Calculated properties

## cubic BST50 (BaSrTi2O6) [Fm-3m], uniaxial strain ε = -3% along [111]
CHGNet 0.3.0 (machine-learned potential) results
remark: without LO-TO splitting
highest optical phonon frequency at Γ: 792 cm^-1

## tetragonal Si2GeSn [P-4m2], under biaxial strain of +1% in the (110) plane
PBEsol results
remark: without LO-TO splitting
highest optical phonon frequency at Γ: 373 cm^-1

## AgYSe2 [P3m1]
PBEsol results
remark: without LO-TO splitting
highest optical phonon frequency at Γ: 213 cm^-1

## orthorhombic IrCo6 [Cmcm]
PET-OMat-S (machine-learned potential) results
remark: without LO-TO splitting
highest optical phonon frequency at Γ: 313 cm^-1

## hexagonal In2GaAlS6 [P-6m2]
SevenNet-l3i5 (machine-learned potential) results
remark: without LO-TO splitting
highest optical phonon frequency at Γ: 420 cm^-1

## tetragonal GeSi9 [I-4m2]
PET-OMAD-S (machine-learned potential) results
remark: without LO-TO splitting
highest optical phonon frequency at Γ: 499 cm^-1

## HgZnSe2 [P3m1]
PBEsol results
remark: without LO-TO splitting
highest optical phonon frequency at Γ: 207 cm^-1

## tetragonal Ge2CO2 [I-4m2], under biaxial strain of -0.5% in the (001) plane
SevenNet-l3i5+D3(BJ) (machine-learned potential) results
remark: doubtful: it relaxed to a cell whose proportions differ from the given one's by over 8%; without LO-TO splitting
highest optical phonon frequency at Γ: 697 cm^-1

## cubic Li3Pb [Fm-3m]
r2SCAN results
remark: without LO-TO splitting
highest optical phonon frequency at Γ: 338 cm^-1

## delta-WN [P-6m2], +3.6% uniaxial strain along [1-100], other dimensions held
PET-MAD-S 1.6 (machine-learned potential) results
remark: without LO-TO splitting
highest optical phonon frequency at Γ: 427 cm^-1

## monoclinic HfTaNbN3 [Cm]
MACE-MPA-0 (machine-learned potential) results
remark: without LO-TO splitting
highest optical phonon frequency at Γ: 636 cm^-1

## trigonal Al2NP [P3m1], +2.25% [0001]/[1-100] shear strain
PBEsol results
remark: without LO-TO splitting
highest optical phonon frequency at Γ: 646 cm^-1

## Ga3PAs2 [I-4m2]
PBE results
remark: without LO-TO splitting
highest optical phonon frequency at Γ: 336 cm^-1

## aluminum arsenide (AlAs), under biaxial strain of +1% in the (001) plane
WC results
remark: without LO-TO splitting
highest optical phonon frequency at Γ: 350 cm^-1
measured: unstrained AlAs (zinc blende, F-43m): highest zone-centre phonon 363 cm⁻¹ (Raman)

## orthorhombic tantalum pentoxide (Ta2O5) [Cmmm], uniaxial [010] strain of +2%, laterally clamped
PET-OMAD-S (machine-learned potential) results
remark: without LO-TO splitting
highest optical phonon frequency at Γ: 778 cm^-1

## rutile germanium dioxide, +2.25% [110]/[001] shear strain
rigid-ion Morse (force field) results
remark: without LO-TO splitting
highest optical phonon frequency at Γ: 976 cm^-1
measured: unstrained GeO2 (rutile, P42/mnm): highest zone-centre phonon 870 cm⁻¹ (single crystal, B2g, Raman)

## Sb2Te3 [R-3m]
PET-OMat-S+D3(BJ) (machine-learned potential) results
remark: without LO-TO splitting
highest optical phonon frequency at Γ: 161 cm^-1
measured: highest zone-centre phonon 165 cm⁻¹ (rhombohedral, Raman spectroscopy)

## cubic NiFe2 [Fm-3m]
PBEsol results
remark: without LO-TO splitting
highest optical phonon frequency at Γ: 278 cm^-1

## orthorhombic HfRu2IrO8 [Pmmm]
MACE-MPA-0 (machine-learned potential) results
remark: without LO-TO splitting
highest optical phonon frequency at Γ: 731 cm^-1

## half-Heusler ScPtSb [F-43m]
CHGNet 0.3.0 (machine-learned potential) results
remark: without LO-TO splitting
highest optical phonon frequency at Γ: 101 cm^-1

## cubic Sr2WMoO6 [Fm-3m]
PET-OMat-S (machine-learned potential) results
remark: without LO-TO splitting
highest optical phonon frequency at Γ: 771 cm^-1

## orthorhombic In3GaAs3Bi [Amm2]
LDA results
remark: without LO-TO splitting
highest optical phonon frequency at Γ: 219 cm^-1

## gallium arsenide (GaAs), under biaxial strain of +1% in the (001) plane
SevenNet-0 (machine-learned potential) results
remark: without LO-TO splitting
highest optical phonon frequency at Γ: 216 cm^-1
measured: unstrained GaAs (F-43m): highest zone-centre phonon 269.1 cm⁻¹ (polycrystal, 295 K, micro-Raman)

## KLi7O4 [P-43m]
MACE-MPA-0 (machine-learned potential) results
remark: without LO-TO splitting
highest optical phonon frequency at Γ: 583 cm^-1

## tetragonal LiAg6Cd [P4/mmm]
PET-OMat-S (machine-learned potential) results
remark: without LO-TO splitting
highest optical phonon frequency at Γ: 294 cm^-1

## tetragonal FePd2PtNi4 [P4mm]
MACE-MPA-0 (machine-learned potential) results
remark: without LO-TO splitting
highest optical phonon frequency at Γ: 243 cm^-1

## Sn3PbO4, atomically thin sheet
PBEsol results
remark: without LO-TO splitting
highest optical phonon frequency at Γ: 520 cm^-1

## cubic potassium niobate, under biaxial strain of +2.25% in the (001) plane
PBEsol results
remark: without LO-TO splitting
highest optical phonon frequency at Γ: 486 cm^-1
measured: unstrained KNbO3 (cubic, Pm-3m): highest zone-centre phonon 826 cm⁻¹ (710 K, LO3 mode, IR reflectance)

## PtPbSeTe [P4/mmm]
PET-OMAD-S (machine-learned potential) results
remark: without LO-TO splitting
highest optical phonon frequency at Γ: 173 cm^-1

## CsCl-type LaZn, under biaxial strain of -3% in the (111) plane
r2SCAN results
remark: without LO-TO splitting
highest optical phonon frequency at Γ: 136 cm^-1

## GeInSbSe4 [I-4m2]
PET-OMAD-S (machine-learned potential) results
remark: without LO-TO splitting
highest optical phonon frequency at Γ: 186 cm^-1

## TiHfCN [P4/mmm], +2% biaxial strain in the (001) plane
PET-MAD-S 1.6 (machine-learned potential) results
remark: without LO-TO splitting
highest optical phonon frequency at Γ: 647 cm^-1